Simulation summary

formula, symmetry, experimental value, functional, remark, result
MgAu2Sn, P4/mmm, -, r2SCAN meta-GGA, -, average DOS within approximately ±0.2 eV of the Fermi level 0.300 states/eV per atom
Cu2InGaO4 (copper indium gallium oxide), C2/m, -, evGW0@r2SCAN, -, "calculated direct gap E_g,dir 2.163 eV"
silicon phosphide (SiP), P-3m1, "SiP (Cmc21): volume 20.64 Å³/atom (293 K, diffraction)", r2SCAN+D3(BJ), -, volume 20.4 Å^3/atom
BaPdInSn2 intermetallic, I4mm, -, HSE06 hybrid DFT, without LO-TO splitting, highest phonon wavenumber at q = 0 (without LO–TO splitting) 170 1/cm
In7Sb2, P-31m, -, r2SCAN meta-GGA, without LO-TO splitting, highest phonon wavenumber at q = 0 (without LO–TO splitting) 94 1/cm
Sr4PtAu intermetallic, P4/mmm, -, rev-vdW-DF2, -, heat of formation -0.60 eV/atom
Sc3Ru2Al intermetallic, P4/mmm, -, HISS, -, average DOS within approximately ±0.2 eV of the Fermi level 0.361 states/eV per atom
V2ReCuAs2 (vanadium rhenium copper arsenide), Imma, -, LAK, -, calculated energy gap 0.00 eV